Calculated properties

Q: What does PBEsol give for intermetallic HfRhGa (No. 62)?
A: The N(E) within ~0.4 eV of EF is 0.526 states/eV per atom, the Voigt–Reuss–Hill shear modulus is 51.13 GPa, the Hill Young's modulus EH is 139.2 GPa, the Poisson's ratio (Hill) is 0.361, the isotropic aggregate VP is 4.445 km/s and the polycrystalline shear wave velocity is 2.071 km/s.

Q: What does DD-PBE0 give for C₁₆H₁₁IO (No. 1) (at 2 GPa)?
A: The computed direct band gap is 3.377 eV.

Task: estimate the r²SCAN result for the calcium oxide CaO₂ (No. 15).
Answer: ΔHf -2.20 eV atom⁻¹
Experiment gives CaO2 (I4/mmm) a formation enthalpy of -157.5 kcal/mol.

Q: What does LDA give for SrLiSb (P63/mmc)?
A: The atomic volume is 26.1 Å3/atom.
In experiments on SrLiSb (Pnma), the volume is 27.29 Å³/atom (diffraction).